[GGA-PBEsol] CaLa2Ga3 (No. 123), +1.2% uniaxial strain along [001]: volume = 24.9 Å³ per atom
[rVV10] alpha-arsenic, -2% uniaxial strain along [11-20]: volume = 24.0 Å³ per atom; vs lab value: unstrained As (R-3m): volume 21.30 Å³/atom (4 K, diffraction)
[SevenNet-0 (machine-learned potential)] CoCuIn3 (No. 156), +2% biaxial strain in the (11-20) plane: volume = 18.9 Å³ per atom
[MACE-MPA-0 (machine-learned potential)] K3OI (No. 221): volume = 31.9 Å³ per atom; vs lab value: volume 29.49 Å³/atom (diffraction)